Simulation summary

Q: What does DFT-HSE06 give for CsPbI3 (I4/mcm)?
A: The atomic volume is 49.8 Å³/atom.
Experimentally, CsPbI3 (Pnma) has a volume of 44.39 Å³/atom (293 K, diffraction).

Q: What does DFT-HSE06 give for Cd5SSeTe3 (R3m) (+1.6% [0001] uniaxial strain)?
A: The atomic volume is 32.2 Å³/atom.

Task: estimate the r2SCAN+D3(BJ) result for ZnGeN2 (R3m).
Answer: atomic volume 11.5 Å³/atom
Measurements on ZnGeN2 (Pna21) find a volume of 11.40 Å³/atom (diffraction).

Q: What does MACE-MPA-0 (machine-learned potential) give for ZrRhAuZn (I-4m2)?
A: The atomic volume is 16.8 Å³/atom.

Task: estimate the DFT-HSE06 result for BaSr2In3Sn3H3 (R3).
Answer: atomic volume 25.5 Å³/atom

Q: What does DFT-PBEsol give for InGa2AlAs4 (Amm2)?
A: The atomic volume is 24.0 Å³/atom.

Q: What does DFT-PBEsol give for SrNiAuAg (R3m)?
A: The atomic volume is 22.0 Å³/atom.

Task: estimate the DFT-r2SCAN result for ScBi5Ga2O2 (I4/mmm).
Answer: atomic volume 24.1 Å³/atom

Q: What does DFT-r2SCAN give for ScZrV2P2 (I4mm)?
A: The atomic volume is 15.3 Å³/atom.

Task: estimate the r2SCAN+D3(BJ) result for Sc6ZnGeN8 (P-42m).
Answer: atomic volume 13.6 Å³/atom

Q: What does DFT-HSE06 give for CsRbAg2S2 (P4mm)?
A: The atomic volume is 27.4 Å³/atom.

Q: What does TM give for ZrNbMoCu (F-43m)?
A: The atomic volume is 16.7 Å³/atom.

Task: estimate the MS1 result for In2AlNAs2 (I-4m2).
Answer: atomic volume 22.0 Å³/atom

Q: What does HSEsol give for InCuSn (F-43m)?
A: The atomic volume is 20.9 Å³/atom.

Task: estimate the PET-OMAD-S (machine-learned potential) result for MgO (Fm-3m) (+1% uniaxial strain along [001]).
Answer: atomic volume 9.4 Å³/atom
Measurements on unstrained MgO (Fm-3m) find a volume of 9.34 Å³/atom (300 K, diffraction).

Task: estimate the MACE-MPA-0 (machine-learned potential) result for RbNa2AgO2 (Pnnm).
Answer: atomic volume 20.1 Å³/atom

Task: estimate the PET-OMat-S (machine-learned potential) result for Al5As2P3 (R3m).
Answer: atomic volume 21.9 Å³/atom

Task: estimate the PET-OMat-S (machine-learned potential) result for HgSc4Sb4S (R3m).
Answer: atomic volume 34.4 Å³/atom

Task: estimate the r2SCAN+rVV10 result for PdPtNi2GeSi (P4mm).
Answer: atomic volume 12.9 Å³/atom

Q: What does DFT-PBEsol give for InGaAl3P5 (Imm2) (under biaxial strain of +0.5% in the (001) plane)?
A: The atomic volume is 21.4 Å³/atom.

Task: estimate the DFT-r2SCAN result for Hf3Ge3N8 (R-3m) (under biaxial strain of -1.5% in the (11-20) plane).
Answer: atomic volume 11.5 Å³/atom

Task: estimate the DFT-HSE06 result for PtAu2 (P-3m1).
Answer: atomic volume 16.6 Å³/atom

Task: estimate the DFT-PBEsol result for LiAuH2 (R-3m) (-3% [11-20] uniaxial strain).
Answer: atomic volume 9.9 Å³/atom

Q: What does PET-OMAD-S (machine-learned potential) give for w-AlN?
A: The atomic volume is 10.5 Å³/atom.
Experimentally, it has a volume of 10.43 Å³/atom (diffraction).